First-principles data

We ran MS2 on PtLuGe₃ (I4mm, No. 107) (remark: doubtful: it includes the strain energy of another functional's geometry) and found that its enthalpy of formation is -0.49 eV/atom.
When CuCoHf₂Ge₂ (P3m1, No. 156) is calculated with DFT-PBEsol (remark: without LO-TO splitting), the top zone-centre optical mode is 265 cm^-1.
When Sc2S2Te (P-3m1) is calculated with optB88-vdW, the volume per atom is 22.9 A^3/atom.
In experiments on GeO2 (rutile-type, P42/mnm), the highest zone-centre phonon is 873 cm⁻¹ (300 K, micro-Raman spectroscopy). When germanium oxide (I4̄, No. 82) is calculated with DFT-PBEsol (remark: without LO-TO splitting), the top zone-centre optical mode is 913 cm^-1.
We ran r2SCAN+SOC on PtW (P1̄, No. 2) and found that its calculated energy gap is 0.00 eV.
We ran DFT-PBEsol on CuBTe₂ (I4̄2d, No. 122) and found that its calculated energy gap is 1.05 eV.
We ran MACE-MPA-0 (machine-learned potential) on Hf2Ti2CN3 (Cmmm) and found that its enthalpy of formation is -1.60 eV/atom.
Experimentally, unstrained Ti2Sr3O7 (I4/mmm) has a volume of 12.92 Å³/atom (diffraction). When Ruddlesden–Popper Ti₂Sr₃O₇ (biaxial ε∥ = -0.8%, (001) plane) is calculated with MACE-MPA-0 (machine-learned potential), the volume per atom is 13.1 A^3/atom.
We ran SOGGA on HgSrSi (P6₃/mmc, No. 194) (under uniaxial strain of +0.8% in the [0001] direction) and found that its volume per atom is 25.2 A^3/atom.
When NiPtCa₂Ge₂ (P4̄m2, No. 115) is calculated with hybrid DFT (HSE06), the calculated energy gap is 0.00 eV.
We ran MN15-L on Ti2Cr (Cmcm) (+2.4% uniaxial strain along [010]) and found that its electronic DOS in a window of about ±0.2 eV centered on the Fermi energy is 1.379 states/eV per atom.
We ran hybrid DFT (HSE06) on In₂BNAs₂ (P3m1, No. 156) and found that its C33 is 209.1 GPa, its C44 is 25.60 GPa, its Poisson's ratio (Hill) is 0.326, its longitudinal acoustic velocity (polycrystalline average) is 4.690 km s⁻¹, its S-wave velocity of the polycrystalline material is 2.384 km s⁻¹ and its θD^el is 298.6 K.
When Pt₂TiMgSr (I4̄m2, No. 119) is calculated with BEEF-vdW, the electronic DOS in a window of about ±0.2 eV centered on the Fermi energy is 0.905 states/eV per atom.
We ran DFT (r2SCAN) on GaZn₃Mg₄ (P4/mmm, No. 123) and found that its electronic DOS in a window of about ±0.2 eV centered on the Fermi energy is 0.316 states/eV per atom.
When AlGaZr₆ (P6̄m2, No. 187) is calculated with DFT (r2SCAN), the calculated energy gap is 0.00 eV.
As measured, MgO2 (Pa-3) has an optical gap of 4.41 eV (nanostructure, UV-Vis absorption). When cubic magnesium dioxide (biaxial ε∥ = -1%, (001) plane) is calculated with hybrid DFT (HSE06), the calculated Eg (direct) is 6.515 eV.
We ran BEEF-vdW on Hf₂NbTiCr₂N₆ (C2, No. 5) and found that its calculated energy gap is 0.00 eV.
When PtSn₂Zr₂S₁₀ (P3̄m1, No. 164) is calculated with rVV10 (remark: doubtful: two programs disagree under rVV10), the reciprocal of the direction-averaged inverse hole effective mass is 1.730 m_0.
Experimentally, Al0.5In0.5P (alloy, F-43m) has a smallest direct gap of 2.69 eV (film, 5 K). We ran RS-DDH on CuPt-ordered AlInP₂ (at a pressure of 6 GPa) and found that its calculated energy gap is 1.85 eV.
When MgYNS (P4/mmm) is calculated with DFT-PBEsol, the volume per atom is 16.1 A^3/atom.
When WTi₃N₂ (Imm2, No. 44) is calculated with DFT-PBEsol (remark: doubtful: the average over energy may be far from the value at the Fermi level itself, and can even change the other way), the electronic DOS in a window of about ±0.2 eV centered on the Fermi energy is 0.699 states/eV per atom.
We ran DFT (r2SCAN) on 1T-palladium diselenide (P3̄m1, No. 164) and found that its electronic DOS in a window of about ±0.2 eV centered on the Fermi energy is 0.377 states/eV per atom and its average electron speed at the Fermi level is 4.977 10⁵ m/s.
We ran DFT (LDA) on NbHfAgO₅ (C2/c, No. 15) and found that its average electron effective mass is 0.52 m_0.
We ran HISS+SOC on NbRbK₂O₄ (I4̄, No. 82) and found that its calculated Eg (direct) is 5.818 eV.